At the r2SCAN level, HfTa8MoGa2 (Cccm) shows a volume of 17.5 Å³ per atom.
At the r2SCAN+rVV10 level, LiNiAl2 (Fm-3m) shows a formation energy of -0.47 eV per atom.
According to derived from Eliashberg theory (on r2SCAN's linear response, with PBEsol's spin-orbit correction), Nb3W (Immm) has a depairing current density without defects of 85 MA/cm².
According to r2SCAN, Ca3Co2O7 (Cmc21) has a density of 4.49 g/cm³, an energy above competing phases of 45 meV/atom and a cohesive energy of 5.15 eV/atom.
At the r2SCAN+rVV10 level, orthorhombic LiInSe2 shows a shear modulus of 14 GPa and a Young's modulus of 38 GPa.
According to HSE06, BaWNF5 (P21) (remark: with spin-orbit coupling) has an energy above competing phases of 31 meV/atom.
At the HSE06 level, Ba2MgB6O12 (R-3) shows a theoretical least direct gap of 7.41 eV, a theoretical band gap with spin-orbit coupling of 7.08 eV, a density of 3.78 g/cm³ and an energy above competing phases of 9 meV/atom. In the lab, it shows an optical gap of 6.97 eV (single crystal, UV transmission cut-off).
According to r2SCAN, ZrSnO4 (Pc) has a magnetic moment of 0.00 μB per atom.
At the r2SCAN level, a (131) slab of LaWB4 (Cmmm) shows a surface energy of 2.14 J/m².
At the r2SCAN, for one domain at 0 K level, MgGaSiN3 (Cc) shows a size of the longitudinal piezoelectric coefficient d along c of 5.9 pC/N.
According to r2SCAN+rVV10, Ca2LaY5Te8 (P4/mmm) has a density of 5.81 g/cm³, an energy above competing phases of 46 meV/atom, a cohesive energy of 4.80 eV/atom and a states at Fermi level of 0.47 per eV per atom.
At the r2SCAN+rVV10 level, Mg3VS4 (I4/mmm) shows a density of 3.06 g/cm³, an energy above competing phases of 37 meV/atom and a cohesive energy of 4.41 eV/atom.
According to r2SCAN, a (221) slab of Cu3Au-type PdCu3 has a work function of 4.61 eV.
At the r2SCAN level, ReOsB4 (Pmma) shows a density of 12.88 g/cm³, an energy above competing phases of -32 meV/atom, a cohesive energy of 7.06 eV/atom and a states at Fermi level of 0.14 per eV per atom.
At the r2SCAN level, AgZnIn4 (P4/nbm) shows a density of 7.91 g/cm³, an energy above competing phases of 37 meV/atom, a cohesive energy of 2.33 eV/atom and a states at Fermi level of 0.38 per eV per atom.
According to r2SCAN+rVV10, NaHoS2 (R-3m) has a formation energy of -2.17 eV per atom.